| formula | space group | system | method | remark | result | measured |
|---|---|---|---|---|---|---|
| K2Te | Fm-3m | at 4.5 GPa | PBEsol | - | lattice parameter along the a axis 7.560 angstrom; calculated density 3.164 g cm⁻³; ⟨dNN⟩ 3.273 angstrom; minimum first-shell distance around Te 3.273 angstrom; maximum distance from Te to its first-shell neighbors 3.273 angstrom; volume strain εV -18.07 % | K2Te (Fm-3m) at ambient pressure: a = 8.152 Å (diffraction); K2Te (fluorite, Fm-3m) at ambient pressure: density = 2.51 g/cm³ (X-ray) |
| rock-salt titanium nitride | - | +2% uniaxial strain along [111] | PBEsol | - | lattice parameter along the a axis 4.218 angstrom; calculated density 5.477 g cm⁻³; ⟨dNN⟩ 2.109 angstrom; minimum first-shell distance around Ti 2.109 angstrom; maximum distance from Ti to its first-shell neighbors 2.109 angstrom; average strain perpendicular to the loading direction -0.497 % | unstrained TiN (Fm-3m): a = 4.24 Å; unstrained TiN (cubic (fcc), Fm-3m): density = 5.4 g/cm³ |
| half-Heusler LiZnAs | F-43m | - | PBEsol | - | lattice parameter along the a axis 5.883 angstrom; calculated density 4.804 g cm⁻³; ⟨dNN⟩ 2.547 angstrom; avg. distance from As to its 8 NNs 2.547 angstrom | a = 5.924 Å (fluorite), density = 4.58 g/cm³ (zincblende) |
| PtS | P42/mmc | - | r²SCAN | - | lattice parameter along the a axis 3.496 angstrom; c 6.112 angstrom; calculated density 10.10 g cm⁻³; ⟨dNN⟩ 2.322 angstrom | a = 3.47, c = 6.11 Å (cooperite, tetragonal), density = 10.2 g/cm³ (cooperite, calculated from X-ray cell) |
| alpha-aluminum fluoride | - | at 2.5 GPa | PBEsol | - | lattice parameter along the a axis 4.784 angstrom; c 12.57 angstrom; calculated density 3.358 g cm⁻³; ⟨dNN⟩ 1.812 angstrom; minimum first-shell distance around Al 1.812 angstrom; maximum distance from Al to its first-shell neighbors 1.812 angstrom | AlF3 (R-3c) at ambient pressure: a = 4.931, c = 12.446 Å (diffraction); AlF3 (trigonal, R-3c) at ambient pressure: density = 3.1 g/cm³ |
| Al2CuAg | P-6m2 | - | PBEsol | - | lattice parameter along the a axis 2.849 angstrom; c 8.396 angstrom; calculated density 6.341 g cm⁻³; ⟨dNN⟩ 2.612 angstrom | - |
| antifluorite beryllium carbide | - | - | PBEsol | - | lattice parameter along the a axis 4.316 angstrom; calculated density 2.482 g cm⁻³; ⟨dNN⟩ 1.869 angstrom; minimum first-shell distance around Be 1.869 angstrom; maximum distance from Be to its first-shell neighbors 1.869 angstrom | a = 4.34 Å (CaF2 type), density = 2.44 g/cm³ (given as specific gravity) |
| ordered AlAs0.75Sb0.25 | P3m1 | - | PBEsol | - | lattice parameter along the a axis 4.091 angstrom; c 13.49 angstrom; calculated density 3.861 g cm⁻³; ⟨dNN⟩ 2.488 angstrom | - |
| SiC | P3m1 | -0.75% biaxial strain in the (0001) plane | PBEsol | - | lattice parameter along the a axis 3.058 angstrom; c 7.845 angstrom; calculated density 3.144 g cm⁻³; ⟨dNN⟩ 1.789 angstrom; minimum first-shell distance around C 1.602 angstrom; maximum distance from C to its first-shell neighbors 1.884 angstrom | unstrained SiC (α (6H), P63mc): density = 3.2 g/cm³ |
| zinc-blende boron arsenide | - | - | PBEsol | - | lattice parameter along the a axis 4.775 angstrom; calculated density 5.232 g cm⁻³; ⟨dNN⟩ 2.067 angstrom; avg. distance from B to its 4 NNs 2.067 angstrom | a = 4.777 Å (cubic, 298 K), density = 5.22 g/cm³ |
| CuBa2O2Cl | R-3m | +0.5% uniaxial strain along [0001] | PBEsol | - | lattice parameter along the a axis 4.226 angstrom; c 28.26 angstrom; calculated density 4.623 g cm⁻³; ⟨dNN⟩ 2.292 angstrom; minimum first-shell distance around Cl 3.294 angstrom; maximum distance from Cl to its first-shell neighbors 3.294 angstrom | unstrained CuBa2O2Cl (R-3m): a = 4.264, c = 28.57 Å (X-ray diffraction) |
| hexagonal diamond silicon | - | at 4 GPa | PBEsol | - | lattice parameter along the a axis 3.773 angstrom; c 6.244 angstrom; calculated density 2.423 g cm⁻³; ⟨dNN⟩ 2.317 angstrom; minimum first-shell distance around Si 2.317 angstrom; maximum distance from Si to its first-shell neighbors 2.333 angstrom | Si (cubic, Fd-3m) at ambient pressure: density = 2.33 g/cm³ (298 K); Si (δ-Si, α-La type, P63/mmc) at ambient pressure: a = 3.8, c = 6.28 Å (decompressed from β-Si) |
| PdCs2C2 | P-3m1 | - | PBEsol | - | lattice parameter along the a axis 5.588 angstrom; c 5.245 angstrom; calculated density 4.640 g cm⁻³; ⟨dNN⟩ 2.215 angstrom; avg. distance from Cs to its 12 NNs 3.631 angstrom | a = 5.633 Å (X-ray powder diffraction) |
| rock-salt barium oxide | - | at 3 GPa | PBEsol | - | lattice parameter along the a axis 5.424 angstrom; calculated density 6.381 g cm⁻³; ⟨dNN⟩ 2.712 angstrom; minimum first-shell distance around Ba 2.712 angstrom; maximum distance from Ba to its first-shell neighbors 2.712 angstrom; volume strain εV -3.494 % | BaO (cubic, Fm-3m) at ambient pressure: density = 5.992 g/cm³ (single crystal, 298 K); BaO (face-centred cubic, Fm-3m) at ambient pressure: a = 5.523 Å |
| AlGa2NAs2 | I-4m2 | - | PBEsol | - | lattice parameter along the a axis 3.744 angstrom; c 15.76 angstrom; calculated density 4.966 g cm⁻³; ⟨dNN⟩ 2.247 angstrom; minimum first-shell distance around Al 2.399 angstrom; maximum distance from Al to its first-shell neighbors 2.399 angstrom | - |
| lithium arsenide | P63/mmc | +2% uniaxial strain along [0001] | PBEsol | - | lattice parameter along the a axis 4.354 angstrom; c 7.933 angstrom; calculated density 2.441 g cm⁻³; ⟨dNN⟩ 2.566 angstrom; minimum first-shell distance around Li 2.514 angstrom; maximum distance from Li to its first-shell neighbors 2.853 angstrom | unstrained Li3As (Na3As type, P63/mmc): a = 4.387, c = 7.81 Å, density = 2.45 g/cm³ (X-ray density) |
| tetragonal germanium dioxide | - | +0.75% biaxial strain in the (001) plane | PBEsol | - | lattice parameter along the a axis 4.464 angstrom; c 2.873 angstrom; calculated density 6.071 g cm⁻³; ⟨dNN⟩ 1.884 angstrom; minimum first-shell distance around O 1.884 angstrom; maximum distance from O to its first-shell neighbors 1.937 angstrom | unstrained GeO2 (rutile structure, P42/mnm): density = 6.279 g/cm³ (298 K); unstrained GeO2 (rutile, P42/mnm): a = 4.394, c = 2.852 Å |
| Cu3Au-type Cu3Pt | - | +1.5% biaxial strain in the (111) plane | PBEsol | - | lattice parameter along the a axis 3.688 angstrom; calculated density 12.77 g cm⁻³; ⟨dNN⟩ 2.584 angstrom; minimum first-shell distance around Cu 2.584 angstrom; maximum distance from Cu to its first-shell neighbors 2.632 angstrom; strain along the (111) plane normal -1.300 % | unstrained Cu3Pt (ordered Cu3Au type, Pm-3m): a = 3.682 Å |
| AlB2-type VB2 | P6/mmm | - | PBEsol | - | lattice parameter along the a axis 2.982 angstrom; c 2.985 angstrom; calculated density 5.241 g cm⁻³; ⟨dNN⟩ 1.907 angstrom; avg. distance from V to its 12 NNs 2.279 angstrom | a = 2.998, c = 3.055 Å (C32 (AlB2 type)), density = 5.1 g/cm³ (AlB2 type, X-ray density) |
| ordered Sc0.5Ga0.5N | R-3m | +2% biaxial strain in the (0001) plane | PBEsol | - | lattice parameter along the a axis 3.167 angstrom; c 14.61 angstrom; calculated density 5.600 g cm⁻³; ⟨dNN⟩ 2.186 angstrom; minimum first-shell distance around Sc 2.219 angstrom; maximum distance from Sc to its first-shell neighbors 2.219 angstrom | - |
| BeZnSeTe | P3m1 | -1.5% biaxial strain in the (0001) plane | PBEsol | - | lattice parameter along the a axis 3.901 angstrom; c 6.566 angstrom; calculated density 5.393 g cm⁻³; ⟨dNN⟩ 2.316 angstrom; minimum first-shell distance around Be 2.217 angstrom; maximum distance from Be to its first-shell neighbors 2.407 angstrom | - |
| cassiterite (tin dioxide) | - | at 12 GPa | PBEsol | - | lattice parameter along the a axis 4.667 angstrom; c 3.189 angstrom; calculated density 7.205 g cm⁻³; ⟨dNN⟩ 2.018 angstrom; minimum first-shell distance around O 2.018 angstrom; maximum distance from O to its first-shell neighbors 2.046 angstrom | SnO2 (P42/mnm) at ambient pressure: a = 4.72, c = 3.17 Å; SnO2 (tetragonal, P42/mnm) at ambient pressure: density = 7 g/cm³ |
| rock-salt silver bromide | - | - | PBEsol | - | lattice parameter along the a axis 5.673 angstrom; calculated density 6.832 g cm⁻³; ⟨dNN⟩ 2.836 angstrom; avg. distance from Br to its 6 NNs 2.836 angstrom | a = 5.78 Å (cubic), density = 6.5 g/cm³ (bromyrite, calculated from X-ray cell) |
| ZnKSb | P-6m2 | +4.5% biaxial strain in the (0001) plane | PBEsol | - | lattice parameter along the a axis 4.690 angstrom; c 5.239 angstrom; calculated density 3.765 g cm⁻³; ⟨dNN⟩ 3.061 angstrom; minimum first-shell distance around Sb 2.708 angstrom; maximum distance from Sb to its first-shell neighbors 2.708 angstrom | - |
| CaC2-type yttrium dicarbide | - | - | r²SCAN | - | lattice parameter along the a axis 3.676 angstrom; c 6.185 angstrom; calculated density 4.488 g cm⁻³; ⟨dNN⟩ 1.677 angstrom | a = 3.661, c = 6.173 Å (CaC2 type), density = 4.528 g/cm³ (CaC2 type) |
| rock-salt lithium fluoride | - | - | PBEsol | - | lattice parameter along the a axis 4.003 angstrom; calculated density 2.686 g cm⁻³; ⟨dNN⟩ 2.001 angstrom | a = 4.02 Å (X-ray diffraction), density = 2.6 g/cm³ (single crystal, 293 K) |
| D022 niobium trialuminide | - | - | PBEsol | - | lattice parameter along the a axis 3.823 angstrom; c 8.566 angstrom; calculated density 4.611 g cm⁻³; ⟨dNN⟩ 2.703 angstrom; avg. distance from Nb to its 12 NNs 2.815 angstrom | a = 3.844, c = 8.605 Å (D022); NbAl3 (DO22, I4/mmm): density = 4.5 g/cm³ (approximate) |
| rock-salt BaSe | Fm-3m | at 6 GPa | PBEsol | - | lattice parameter along the a axis 6.304 angstrom; calculated density 5.735 g cm⁻³; ⟨dNN⟩ 3.152 angstrom; minimum first-shell distance around Se 3.152 angstrom; maximum distance from Se to its first-shell neighbors 3.152 angstrom; volume strain εV -10.86 % | BaSe (cubic, Fm-3m) at ambient pressure: density = 5.02 g/cm³ (298 K); BaSe (rock salt, Fm-3m) at ambient pressure: a = 6.59 Å |
| Zn2CaSb2 | P-3m1 | - | r²SCAN | - | lattice parameter along the a axis 4.444 angstrom; c 7.470 angstrom; calculated density 5.385 g cm⁻³; ⟨dNN⟩ 2.794 angstrom | a = 4.441 Å |
| rhombohedral Bi | R-3m | - | PBEsol | - | lattice parameter along the a axis 4.528 angstrom; c 11.63 angstrom; calculated density 10.09 g cm⁻³; ⟨dNN⟩ 3.080 angstrom; minimum nearest-neighbour distance for Bi 3.080 angstrom | a = 4.55 Å (hexagonal axes), density = 9.8 g/cm³ (native bismuth) |
| CaMg2 | P63/mmc | - | PBEsol | doubtful: the k-mesh, or the interpolation on it, may be too coarse | lattice parameter along the a axis 6.229 angstrom; c 9.863 angstrom | a = 6.22, c = 10.1 Å (MgZn2 type (C14)) |
| diplatinum silicide | I4/mmm | at 5 GPa | r²SCAN | - | lattice parameter along the a axis 3.926 angstrom; c 5.899 angstrom; calculated density 15.28 g cm⁻³; ⟨dNN⟩ 2.455 angstrom; minimum first-shell distance around Si 2.455 angstrom; maximum distance from Si to its first-shell neighbors 2.455 angstrom | Pt2Si (I4/mmm) at ambient pressure: density = 16.268 g/cm³ (X-ray); Pt2Si (tetragonal, I4/mmm) at ambient pressure: a = 3.933, c = 5.91 Å |